rhombohedral Pb4C3Ge (R3m, rhombohedral) by WC (remark: doubtful: it includes the strain energy of another functional's geometry) → formation energy from the elements 1.29 eV/atom
monoclinic Sb4S3Te3 (P2/m, monoclinic) by HSE (remark: doubtful: the k-points may have missed a band edge, or a crossing of bands) → computed minimum vertical band gap 0.239 eV
KLaSn2O6 (P4/mmm) by GGA-PBE → V/N 14.1 A^3/atom
hexagonal InCuGa2O4 (P-6m2, hexagonal), [0001], [11-20] shear strain component = +3.38% by PBE+U → total energy per atom referenced to zero strain 1.133 meV atom⁻¹, tangential stress 0.864 GPa
trigonal Cd2SeTe (P3m1, trigonal) by GGA-PBEsol (remark: without LO-TO splitting) → highest optical phonon frequency at Γ 176 cm^-1
wurtzite BN by GGA-PBE → computed band gap 5.20 eV; vs experimental value: BN (hexagonal (α-BN), P63/mmc): band gap 6.0 eV (approximate)
hexagonal InGaS2 (P-6m2, hexagonal) by PBE+D3(BJ) (remark: without LO-TO splitting) → highest optical phonon frequency at Γ 330 cm^-1
cubic perovskite CaHfO3 (Pm-3m) by HSE06@PBE → computed minimum vertical band gap 5.761 eV
monoclinic Hf2Zr3N5 (C2/m, monoclinic) by GGA-PBEsol → V/N 11.6 A^3/atom
orthorhombic ScInAlN3 (Imm2, orthorhombic) by HSE → computed band gap 3.24 eV
β-SiC by DFT-LDA → crystal density 3.258 g/cc, average nearest-neighbor distance ⟨d_NN⟩ 1.879 Å, unit-cell parameter a 4.340 Å, shortest distance between silicon and a neighbouring atom 1.879 Å; vs experimental value: density 3.21 g/cm³ (β, cubic, theoretical), a = 4.359 Å (3C, 300 K)
tetragonal Cs2SbNbO6 (P4/mmm, tetragonal) by MACE-MPA-0 (machine-learned potential) → lowest Γ-point phonon frequency excluding acoustic modes (imaginary reported as negative) -352.4 cm^-1
rhombohedral BaMo6S8 (R-3, rhombohedral), +1.6% equibiaxial strain in (0001), other strain components zero by WC (remark: doubtful) → electronic density of states near the Fermi level (within about 0.4 eV) 0.487 states/eV per atom
hexagonal RhCu (P-6m2, hexagonal) by MACE-MPA-0 (machine-learned potential) → V/N 13.3 A^3/atom
rhombohedral In2GaAlO6 (R3, rhombohedral) by GGA-PBE → formation energy from the elements -1.92 eV/atom
trigonal Sn2HfS6 (P-3m1, trigonal) by PBE+D3(BJ) → V/N 22.2 A^3/atom
Ba2ZrTiO6 (P4/mmm), -0.5% uniaxial strain along [001] by PET-OMat-S+D3(BJ) (machine-learned potential) → total energy per atom referenced to zero strain 0.284 meV atom⁻¹, uniaxial stress (tension positive) -1.319 GPa
defect chalcopyrite CdGa2Te4 (I-4) by PBEsol0 → computed band gap 2.30 eV
LaYGa2O6 (R32) by DFT-LDA (remark: doubtful: it includes the strain energy of another functional's geometry) → formation energy from the elements -3.01 eV/atom
monoclinic InTaS2Se2 (Pm, monoclinic), +1% equibiaxial strain in (100), other strain components zero by DFT-LDA (remark: doubtful: the gap is so narrow that the bands may be crossed or inverted) → computed band gap 0.11 eV
monoclinic SiGe (Cm, monoclinic), at 0.5 GPa by MACE-MPA-0 (machine-learned potential) (remark: without LO-TO splitting) → highest optical phonon frequency at Γ 406 cm^-1; vs experimental value: Si0.5Ge0.5 (diamond-type random alloy, Fd-3m): highest zone-centre phonon 490 cm⁻¹ (film, 300 K, Raman scattering)
trigonal GaAlPAs (P3m1, trigonal), biaxially strained by +1% in the (0001) plane by GGA-PBEsol → unit-cell parameter a 3.964 Å, lattice constant c 12.85 Å, crystal density 3.849 g/cc, average nearest-neighbor distance ⟨d_NN⟩ 2.404 Å, shortest center-to-vertex distance in the Ga coordination polyhedron 2.371 Å, distance from Ga to its farthest first-shell neighbor 2.455 Å
tetragonal CuPt (P4/mmm, tetragonal), [100], [001] shear strain component = +0.75% by GGA-PBE → computed band gap 0.00 eV
antiperovskite Sc3InB (Pm-3m) by GGA-PBEsol → computed band gap 0.00 eV